DFT results

RPBE gives the niobium fluoride NbF<sub>5</sub> [C2/m] (remark: it relaxed far from the starting structure) a cell volume per atom of 22.5 Å3/atom. Experimentally, NbF5 (C2/m) has a volume of 14.72 Å³/atom (diffraction).
BEEF-vdW predicts that Tl3AsSe3 [R3m] has a unit-cell parameter a of 10.419 Å and a unit-cell parameter c of 7.322 Å. Measurements on it find a = 9.8, c = 7.08 Å.
HSE06+D3 predicts that Na2In2SiS6 [Cc] has a cell volume per atom of 23.5 Å3/atom. Experimentally, it has a volume of 24.43 Å³/atom (293 K, diffraction).
r²SCAN0 gives CrOCl [Pmmn] a formation energy per atom of -2.16 eV per atom. When it is measured, the formation enthalpy is -139 kcal/mol.
BEEF-vdW gives the barium manganese phosphide BaMn<sub>2</sub>P<sub>2</sub> [I4/mmm] a formation energy per atom of -0.86 eV per atom.
B3LYP predicts that TmIn3 [Pm-3m] has a formation energy per atom of -0.36 eV per atom.
vdW-DF2 predicts that MnSiO3 [P21/c] has a shear modulus of a randomly oriented polycrystal of 36.8 GPa, an isotropic Young's modulus of 93.5 GPa, a Poisson's ratio (polycrystalline average) of 0.271, a C11 of 93.6 GPa, a C12 of 34.1 GPa and a C13 of 53.0 GPa.
PBE predicts that alpha-KNO<sub>3</sub> has a unit-cell parameter a of 6.659 Å, a cell parameter along the b axis of 5.497 Å and a unit-cell parameter c of 9.292 Å. Experimentally, KNO3 (Pnma) has a = 6.431, b = 5.414, c = 9.166 Å (298 K, diffraction, on the paper's own axes).
DD-RSH-CAM with spin-orbit coupling gives vacancy-ordered double perovskite Cs<sub>2</sub>I<sub>6</sub>Te (structure from r2SCAN with the rVV10 vdW correction) a theoretical smallest valence-to-conduction band separation at the same k-point of 2.39 eV.
PBEsol predicts that dolomite (C<sub>2</sub>CaMgO<sub>6</sub>) has a formation energy per atom of -2.24 eV per atom. Experimentally, it has a formation enthalpy of -2325.2 kJ/mol, or -2.4099 eV/atom (dolomite, 298 K, assessed for consistency with phase equilibria).
r2SCAN gives the tantalum aluminum carbide Ta<sub>4</sub>AlC<sub>3</sub> [P6<sub>3</sub>/mmc] a C33 of 396 GPa and a C66 of 154 GPa.
vdW-DF3-opt2 gives cubic SZn a shear modulus of a randomly oriented polycrystal of 33.3 GPa, an isotropic Young's modulus of 86.9 GPa, a Poisson's ratio (polycrystalline average) of 0.305, a C11 of 101 GPa, a C12 of 60.8 GPa and a C13 of 60.8 GPa. When it is measured, the shear modulus is 31.2 GPa (β), the Young's modulus is 87.6 GPa, the Poisson's ratio is 0.29 (sphalerite, CVD material), the C11 is 103.2 GPa (cubic, single crystal) and the C12 is 65.3 GPa (zincblende, 300 K).
r²SCAN0 gives anti-CdCl2-type CY<sub>2</sub> a unit-cell parameter a of 3.636 Å and a unit-cell parameter c of 18.194 Å. In the lab, it shows a = 3.617, c = 17.96 Å (anti-CdCl2 type).
LAK gives trirutile O<sub>6</sub>Sb<sub>2</sub>Zn a cell volume per atom of 11.6 Å3/atom. Measurements on it find a volume of 11.19 Å³/atom (diffraction).
HSE06+D3 gives CSnTi<sub>2</sub> MAX phase [P6<sub>3</sub>/mmc] a shear modulus of a randomly oriented polycrystal of 119 GPa, an isotropic Young's modulus of 290 GPa, a Poisson's ratio (polycrystalline average) of 0.214, a C11 of 321 GPa, a C12 of 96.4 GPa and a C13 of 89.6 GPa. In experiments on it, the shear modulus is 83.9 GPa, the Young's modulus is 207.4 GPa and the Poisson's ratio is 0.24.
vdW-DF-cx predicts that demicheleite-(Br) (BiBrS) has a theoretical band-gap energy of 1.87 eV. Experimentally, it has an optical gap of 1.96 eV (optical absorption).
SCAN predicts that the lanthanum telluride LaTe<sub>3</sub> [Cmcm] has a formation energy per atom of -1.21 eV per atom.
PBE predicts that Ni2TiAl [Fm-3m] has a cell volume per atom of 12.8 Å3/atom.
AM05 predicts that bismuthinite (Bi<sub>2</sub>S<sub>3</sub>) (remark: without LO-TO splitting) has a highest Γ-point phonon frequency of 292 1/cm.
r²SCANh predicts that D03 Fe<sub>3</sub>Ga [Fm-3m] has a net magnetic moment μ of 2.13 μ_B/atom.
r²SCAN0 gives rock-salt HRb [Fm-3m] a unit-cell parameter a of 5.992 Å. In experiments on it, a = 6.04 Å (NaCl type (B1)).
BLYP predicts that the barium vanadium oxide Ba<sub>3</sub>V<sub>4</sub>O<sub>13</sub> [C2/c] (remark: it relaxed far from the starting structure) has a cell volume per atom of 18.4 Å3/atom. Measurements on Ba3V4O13 (C2/c) find a volume of 16.68 Å³/atom (diffraction).
PBE predicts that hexagonal La<sub>2</sub>O<sub>3</sub> has a shear modulus of a randomly oriented polycrystal of 36.6 GPa, an isotropic Young's modulus of 99.2 GPa, a Poisson's ratio (polycrystalline average) of 0.355, a C11 of 197 GPa, a C12 of 118 GPa and a C13 of 77.5 GPa.
PBE0 gives zincochromite (Cr<sub>2</sub>O<sub>4</sub>Zn) (remark: in its own antiferromagnetic order) a net magnetic moment μ of 0.00 μ_B/atom.